CeB4 [P4/mbm] / r2SCAN0 / spin moment per Ce atom 0.94 μ_B
GdRh2Si2 [I4/mmm] / HSE06 hybrid DFT / average volume per atom 16.3 Å³/atom
Li2O [Fm-3m] / GGA-PBE / lattice constant a 4.626 Å; vs experiment: a = 4.611 Å (anti-fluorite, 298 K)
A15 Ti3Ir / vdW-DF2 / lattice constant a 5.104 Å; vs experiment: a = 5.012 Å (A15)
Zn3As2 [P42/nmc] / r2SCAN+D3 / average volume per atom 19.9 Å³/atom; vs experiment: volume 20.33 Å³/atom (diffraction)
Sr2Bi2O5 [Pnma], on the r2SCAN structure / DD-RSH-CAM with spin-orbit coupling / calculated minimum direct energy gap 4.12 eV
ε-TeI4 / PBE+D3 / average volume per atom 41.1 Å³/atom
chalcopyrite CuGaSe2 [I-42d] / revTPSS / average volume per atom 21.9 Å³/atom; vs experiment: volume 21.76 Å³/atom (293 K, diffraction)
Mn3Si [Fm-3m] / OFR2 / average volume per atom 10.9 Å³/atom; vs experiment: volume 11.71 Å³/atom (diffraction)
B1 ZrC / BLYP / bulk modulus K 207 GPa; vs experiment: bulk modulus 223.1 GPa
scheelite-type BaMoO4 [I41/a] / PBE+D3, under hydrostatic pressure / bulk modulus K 60 GPa; vs experiment: bulk modulus 56 GPa (scheelite, high-pressure synchrotron powder X-ray diffraction)
CeSn3 [Pm-3m] / optB88-vdW / average volume per atom 26.6 Å³/atom; vs experiment: volume 26.14 Å³/atom (diffraction)
cubic CeO2 / RPBE / shear modulus of a randomly oriented polycrystal 62.4 GPa / Young's modulus of a randomly oriented polycrystal 166 GPa / aggregate Poisson's ratio 0.328 / C11 314 GPa / C12 83.5 GPa / C13 83.5 GPa; vs experiment: shear modulus 82.7 GPa (cubic fluorite, ceramic, ultrasonic shear sound speed and XRD density), Young's modulus 249 GPa (fluorite, polycrystal, 298 K), Poisson's ratio 0.311 (cubic), C11 403 GPa (Brillouin scattering), C12 105 GPa (Brillouin scattering)
Ba2TiGe2O8 [Cmm2] / PBE+D3 / ion-clamped dielectric constant 3.50
Mn3O4 [I4_1/amd] / optB88-vdW / average volume per atom 11.1 Å³/atom; vs experiment: volume 11.21 Å³/atom (diffraction)
FeSO4 [Pnma] / DFT-LDA / spin moment per Fe atom 3.24 μ_B; vs experiment: FeSO4 (CrVO4 type, Cmcm): ordered moment 4.1 μB (for Fe)
eulytite (Bi4Si3O12) / revPBE / average volume per atom 15.6 Å³/atom; vs experiment: volume 14.28 Å³/atom (diffraction)
Fe2(SeO3)3 [P6_3/m] / r2SCAN meta-GGA / lattice constant a 7.925 Å / c-axis length 7.360 Å; vs experiment: a = 7.872, c = 7.326 Å (single crystal, single-crystal X-ray diffraction)
Nb2AlC MAX phase / RPBE / formation enthalpy -0.53 eV per atom
SnP2S6 [R3] / GGA-PBE / lattice constant a 6.142 Å / c-axis length 22.475 Å; vs experiment: a = 5.999, c = 19.424 Å (layered rhombohedral R3, hexagonal setting)
cubic Laves phase TaCo2 / B3LYP (remark: in its own antiferromagnetic order) / net magnetization 0.00 μB per atom
FePS3 [C2/m] / r2SCAN meta-GGA / spin moment per Fe atom 3.43 μ_B; vs experiment: ordered moment 4.52 μB (monoclinic layered, single crystal, for Fe, 2 K, single-crystal neutron diffraction)
perovskite YFeO3 / rVV10 (remark: in its own antiferromagnetic order) / net magnetization 0.00 μB per atom
L12 HfRh3 / r2SCAN meta-GGA / average volume per atom 15.0 Å³/atom; vs experiment: volume 14.96 Å³/atom (diffraction)